Within DFT-PBEsol, Y4As2Se3 [P-6m2, No. 187] is found to have a bulk elastic modulus of 61 GPa. LiHgP [F-43m, No. 216] was studied in PBE+D3(BJ), where its bulk elastic modulus equals 59 GPa. Tl2Na3Ag3Se4 [Cm, No. 8] was studied in MACE-MPA-0 (machine-learned potential), where its bulk elastic modulus equals 18 GPa. Within DFT-PBEsol, CuWO3 [Pm-3m, No. 221] is found to have a bulk elastic modulus of 242 GPa. Within MACE-MPA-0 (machine-learned potential), Th2Cu [I4/mcm, No. 140] is found to have a bulk elastic modulus of 66 GPa. Within DFT-PBE, Ca3Ag2 [P4/mbm, No. 127] is found to have a bulk elastic modulus of 32 GPa. Fe2Pt2Ni [I4mm, No. 107] was studied in PET-OMat-S (machine-learned potential), where its bulk elastic modulus equals 192 GPa. CaYPS [P4/mmm] was studied in SevenNet-0 (machine-learned potential), where its bulk elastic modulus equals 73 GPa. Within MACE-MPA-0 (machine-learned potential), ordered KBr0.75Cl0.25 [Im-3m, No. 229] is found to have a bulk elastic modulus of 13 GPa. Within PBE+D3, hexagonal cadmium(II) telluride is found to have a bulk elastic modulus of 39 GPa. In the lab, CdTe (zincblende, F-43m) shows a bulk modulus of 42 GPa (powder, high-pressure XRD). ZnGeN2 [R-3m] was studied in DFT-PBE, where its bulk elastic modulus equals 195 GPa. Within DFT (LDA), ordered Zr0.5Ti0.5N [P4/mmm, No. 123] is found to have a bulk elastic modulus of 288 GPa. Cr2WVN4 [P3m1, No. 156] was studied in MACE-MPA-0 (machine-learned potential), where its bulk elastic modulus equals 270 GPa. Within MACE-MPA-0+D3(BJ) (machine-learned potential), wurtzite mercury(II) selenide (at the lattice parameters of CdSe) is found to have a bulk elastic modulus of 51 GPa. In the lab, unstrained HgSe (zincblende, F-43m) shows a bulk modulus of 50 GPa. Within SevenNet-0 (machine-learned potential), LiMgAlF6 [P-31c, No. 163] is found to have a bulk elastic modulus of 80 GPa. Within SevenNet-l3i5 (machine-learned potential), HfTiMo2Si8 [Pm] is found to have a bulk elastic modulus of 181 GPa.